hexagonal SrPd5 (#191) was studied in PBEsol, where its DOS near EF (about ±0.2 eV) equals 0.862 states/eV per atom.
y-Y2Si2O7 (+2% uniaxial deformation along [100], cell otherwise fixed) was studied in HSE06@PBE, where its calculated minimum direct band gap equals 7.092 eV.
Within MACE-MPA-0 (machine-learned potential), cubic Ce3Ga (#221) (under 2 GPa) (remark: without LO-TO splitting) is found to have a highest Γ-point phonon frequency of 118 cm^-1.
Within PET-OMat-S (machine-learned potential), trigonal Ga3AlN4 (#156) (under biaxial strain of +1% in the (10-10) plane, other dimensions fixed) is found to have a strain energy per atom of 3.028 meV/atom and a half-trace of the in-plane stress tensor (compression negative) of 4.139 GPa.
tetragonal Ni3Au5 (#99) was studied in PBE, where its mean atomic volume equals 15 Å³ per atom.
Within PBE, Cs2TlPb3I9 (P-3m1) (remark: without LO-TO splitting) is found to have a highest Γ-point phonon frequency of 120 cm^-1.
hexagonal KLiS (#194) was studied in r2SCAN, where its mean atomic volume equals 23 Å³ per atom.
Within PET-OMat-S (machine-learned potential), rhombohedral ZnTiCO (#160) (under biaxial strain of +1.5% in the (10-10) plane, other dimensions fixed) (remark: without LO-TO splitting) is found to have a highest Γ-point phonon frequency of 721 cm^-1.
tetragonal TlTe (#140) was studied in PBE (remark: without LO-TO splitting), where its highest Γ-point phonon frequency equals 142 cm^-1.
Within PBEsol, Ta3VO10 (Amm2) (+1.5% shear strain between [001] and [100]) is found to have a strain energy per atom of -0.339 meV/atom and a shearing stress (τ) of -0.185 GPa.
Within rev-vdW-DF2, monoclinic SiO2 (#9) (uniaxial strain ∥ [010]: -2.4%) is found to have a mean atomic volume of 14 Å³ per atom. In experiments on unstrained SiO2 (Cc), the volume is 14.65 Å³/atom (diffraction).
trigonal InGa3Al2As6 (#156) was studied in r2SCAN, where its E_form equals -0.5 eV atom⁻¹.